Computed values

[r2SCAN] Sr2Y2O5 (P4/mmm, No. 123): volume per atom = 16.9 Å3/atom
[HISS] VTeS (P2/m), spins alternating (010) planes: computed band gap Eg = 0.00 eV
[BEEF-vdW] La2CdZnAs2O2 (P-4m2, No. 115) (remark: without LO-TO splitting): highest-frequency Γ mode without LO–TO splitting = 387 cm-1
[r2SCAN] rorisite (CaFCl) (P4/nmm), +1.2% biaxial strain in the (001) plane: volume per atom = 17.3 Å3/atom [experiment: unstrained CaFCl (P4/nmm): volume = 17.23 Å³/atom (diffraction)]
[PET-MAD-S 1.6 (machine-learned potential)] Y2ScAlN4 (C2/m, No. 12), [010] axis strained uniaxially by +2%: volume per atom = 12.4 Å3/atom
[PET-OMat-S (machine-learned potential)] IrRhNi2Al4 (R-3m, No. 166): lowest zone-centre optic mode frequency (negative when imaginary) = 91.36 cm-1
[MACE-MPA-0 (machine-learned potential)] As5P, sheet, ε_biax = +0.75% in plane: E_strained − E_unstrained = 0.981 meV/atom, mean in-plane 2D stress (positive = tensile) = 0.493 N/m
[MACE-MPA-0 (machine-learned potential)] RuAg2CuO4 (P2/m) (remark: without LO-TO splitting): highest-frequency Γ mode without LO–TO splitting = 552 cm-1
[r2SCAN] KScNb2O6 (I-42m, No. 121): D(E) averaged from about 0.2 eV below to about 0.2 eV above EF = 0.597 states/eV per atom
[MACE-MPA-0 (machine-learned potential)] Ta5Al (C2/m), at 9 GPa: volume per atom = 17.0 Å3/atom
[PBEsol] NiIr2Si2 (P-3m1), on the lattice of RuIr2Si2: mean nearest-neighbor separation = 2.402 Å, average nearest-neighbor distance at the 6-coordinate Ni site = 2.481 Å
[BLYP] Ti3Rh2Cu2Al (Pmm2, No. 25): volume per atom = 15.5 Å3/atom
[HSE06] LuSiO (R-3m, No. 166): single-crystal elastic constant C13 = 61.17 GPa, single-crystal elastic constant C33 = 194.1 GPa, single-crystal elastic constant C44 = 77.86 GPa, VRH Poisson's ratio = 0.241, longitudinal acoustic velocity (polycrystalline average) = 5.377 km/s, polycrystalline transverse sound velocity = 3.140 km/s
[r2SCAN+D3(BJ)] TiVPb2S8 (P-3m1, No. 164): volume per atom = 21.4 Å3/atom
[r2SCAN] WIr4 (I4/m, No. 87): theoretical density = 21.86 g/cc, mean nearest-neighbor separation = 2.702 Å, unit-cell edge length a = 6.110 Å, cell length c = 3.877 Å, average nearest-neighbor distance at the 12-coordinate Ir site = 2.738 Å
[PBEsol] ZnGa2GeO6 (R3, No. 146), with the lattice vectors of ZnIn2GeO6: Voigt–Reuss–Hill shear modulus = 34.73 GPa, E_VRH = 72.23 GPa, single-crystal elastic constant C11 = 179.5 GPa, single-crystal elastic constant C12 = 69.01 GPa, single-crystal elastic constant C13 = -38.50 GPa
[M06-SX] GeSi3C3Sn (P3m1, No. 156), ε = -3% along [0001], all other strain components zero: D(E) averaged from about 0.4 eV below to about 0.4 eV above EF = 0.069 states/eV per atom
[LDA] Ni7Au2 (P-62m, No. 189) (remark: doubtful: it includes the strain energy of another functional's geometry): enthalpy of formation = 0.21 eV/atom
[MVS] FeAg2Cu3Sn6 (P3m1): computed band gap Eg = 0.00 eV
[LDA] PbCd2SSe2 (Cm, No. 8) (remark: without LO-TO splitting): highest-frequency Γ mode without LO–TO splitting = 282 cm-1
[HSE12s] Cu2AlGaO4 (R-3m): single-crystal elastic constant C13 = 95.63 GPa, single-crystal elastic constant C33 = 564.6 GPa, single-crystal elastic constant C44 = 30.73 GPa, VRH Poisson's ratio = 0.325, longitudinal acoustic velocity (polycrystalline average) = 6.980 km/s, polycrystalline transverse sound velocity = 3.557 km/s
[r2SCAN] BaMgAg2P2O8 (P-3, No. 147) (remark: doubtful): harmonic mean of the directional hole effective masses = 1.687 m0
[r2SCAN] GeAl2S4 (C2/m, No. 12): enthalpy of formation = -0.89 eV/atom
[BLYP+D3] C12H8O4S4 (C2221), +1.2% biaxial strain in the (001) plane: CBM effective mass = 1.98 m0
[HSE06] PdGe2 (Cmce, No. 64), [001] axis strained uniaxially by +3%: D(E) averaged from about 0.4 eV below to about 0.4 eV above EF = 0.306 states/eV per atom, E_strained − E_unstrained = 6.373 meV/atom, uniaxial stress (tension positive) = 3.765 GPa
[vdW-DF2] IrNi2Cu2 (Imm2, No. 44): magnetization M = 0.00 μB/atom
[HSE06] AgHgPS4 (I-4, No. 82): computed band gap Eg = 2.47 eV [experiment: AgHgPS4 (Pc): band gap = 2.63 eV (optical band gap)]
[PBEsol] LiUFe4P4 (Cmmm, No. 65): D(E) averaged from about 0.2 eV below to about 0.2 eV above EF = 0.726 states/eV per atom
[r2SCAN] In2B4PSb5 (Cm, No. 8): theoretical density = 5.785 g/cc, mean nearest-neighbor separation = 2.274 Å, unit-cell edge length a = 20.93 Å, cell parameter along the b axis = 3.898 Å, cell length c = 6.787 Å, conventional unit cell angle β = 108.9 deg
[PET-MAD-S 1.6 (machine-learned potential)] magnesium boron nitride (P4/mmm, No. 123), ε_biax = +1.5% in the (100) plane: lowest zone-centre optic mode frequency (negative when imaginary) = 147.6 cm-1
[SevenNet-0 (machine-learned potential)] Ru2SiGe (P21): Voigt–Reuss–Hill shear modulus = 35.21 GPa, E_VRH = 94.02 GPa, VRH Poisson's ratio = 0.335, longitudinal acoustic velocity (polycrystalline average) = 3.987 km/s, polycrystalline transverse sound velocity = 1.985 km/s, Debye temperature from elastic constants = 274.7 K
[r2SCAN] Au3NbTe4 (Imm2, No. 44): D(E) averaged from about 0.4 eV below to about 0.4 eV above EF = 0.338 states/eV per atom, energy per atom referenced to the P-43m atomic arrangement = 161.9 meV/atom